Calculated properties

Calculations on Lu4HfMo3O14 (space group R-3) with r2SCAN+U yield a computed minimum direct energy gap of 1.51 eV.

Calculations on ScTeSe (space group P-1) with HSE06 hybrid DFT yield a computed minimum direct energy gap of 0.75 eV.

Calculations on alpha-PbO2-type germanium oxide with HSE06 hybrid DFT yield a computed minimum direct energy gap of 4.07 eV, a calculated density of 6.37 g/cc and an E_hull (compound itself excluded from the hull) of 39 meV per atom. Experiment gives GeO2 (rutile, P42/mnm) a band gap of 4.68 eV. Experiment gives GeO2 (tetragonal, P42/mnm) a density of 6.3 g/cm³.

With r2SCAN+rVV10, we obtain for In7Ir9S24 (space group C2/m) (spin-restricted) a computed minimum direct energy gap of 0.50 eV.

With HSE06 hybrid DFT, we obtain for perovskite-type rubidium tantalate a computed minimum direct energy gap of 3.93 eV.

Calculations on SnS (space group Pnma) with HSEsol yield a computed minimum direct energy gap of 1.32 eV, a calculated density of 5.27 g/cc and an E_hull (compound itself excluded from the hull) of -84 meV per atom. In experiments on SnS (Pnma), the smallest direct gap is 1.3 eV (orthorhombic, approximate) and the density is 5.08 g/cm³ (orthorhombic).

Calculations on WSiP3 (space group P6_3/mmc) with HSE06 hybrid DFT yield a computed minimum direct energy gap of 0.89 eV.

With HSE06 hybrid DFT, we obtain for Hg2CdZnSe4 (space group I-4) a computed minimum direct energy gap of 0.83 eV.

With r2SCAN+rVV10, we obtain for Ti(SeO3)2 (space group P2_1/c) a computed minimum direct energy gap of 3.06 eV.

With HSE06 hybrid DFT, we obtain for Mn2GeO6 (space group P4_2/mnm) a computed minimum direct energy gap of 2.27 eV, a computed band gap with SOC of 2.27 eV, a calculated density of 5.60 g/cc and an E_hull (compound itself excluded from the hull) of 4 meV per atom.

Calculations on Ba3In2O6 (space group I4/mmm) with HSE06 hybrid DFT yield a computed minimum direct energy gap of 2.89 eV, a calculated density of 6.44 g/cc and an E_hull (compound itself excluded from the hull) of -7 meV per atom.

Calculations on ZnPt3O7 (space group R-3) with HSE06 hybrid DFT yield a computed minimum direct energy gap of 3.20 eV.

Calculations on PbGeTe2 (space group R3m) with HSE06 hybrid DFT yield a computed minimum direct energy gap of 1.24 eV.

Calculations on chalcopyrite zinc germanium arsenide with HSE06 hybrid DFT yield a computed minimum direct energy gap of 0.98 eV, a calculated density of 5.25 g/cc and an E_hull (compound itself excluded from the hull) of -55 meV per atom. Experiment gives ZnGeAs2 (I-42d) a band gap of 1.15 eV and a density of 5.26 g/cm³ (298 K, pycnometry).

Calculations on HfW2O8 (hafnium tungstate) (space group C2/m) with HSE06 hybrid DFT yield a computed minimum direct energy gap of 4.75 eV, a calculated density of 5.98 g/cc and an E_hull (compound itself excluded from the hull) of 7 meV per atom.

With HSE06 hybrid DFT, we obtain for Ir4TeSe5 (space group P21212) a computed minimum direct energy gap of 0.70 eV.